Task: estimate the r²SCAN result for VNbTaGe2 (space group #26).
Answer: volume per atom 15.8 Å3/atom

Task: estimate the MACE-MPA-0 (machine-learned potential) result for Cu7Pd2 (space group #162).
Answer: volume per atom 12.9 Å3/atom

Task: estimate the PBEsol result for SnCe3La3Mg (space group #115).
Answer: volume per atom 28.4 Å3/atom

As measured, SnAg3 (Pmmn) has a volume of 18.49 Å³/atom (diffraction).
Task: estimate the MACE-MPA-0 (machine-learned potential) result for SnAg3 (space group #194).
Answer: volume per atom 19.5 Å3/atom

Q: What does PET-OMAD-S (machine-learned potential) give for Al2AsBi (space group #122)?
A: The volume per atom is 27.0 Å3/atom.

Task: estimate the SG4 result for Sr6SSe3Te2 (space group #12).
Answer: volume per atom 31.4 Å3/atom

Task: estimate the r2SCAN+D3(BJ) result for Bi3S4 (space group #12).
Answer: volume per atom 26.0 Å3/atom

Q: What does PBEsol give for PbSr5Te6 (space group #162)?
A: The volume per atom is 36.2 Å3/atom.

Task: estimate the HSE06 result for ordered Mg0.6Hg0.4Se (space group #119).
Answer: volume per atom 27.6 Å3/atom

Q: What does PET-MAD-S 1.6 (machine-learned potential) give for ZnNaK2F6 (space group #225)?
A: The volume per atom is 13.9 Å3/atom.

Task: estimate the r2SCAN+D3(BJ) result for Zr8NO2 (space group #164).
Answer: volume per atom 18.3 Å3/atom

Task: estimate the r²SCAN result for Co3Cu (space group P-6m2).
Answer: volume per atom 10.9 Å3/atom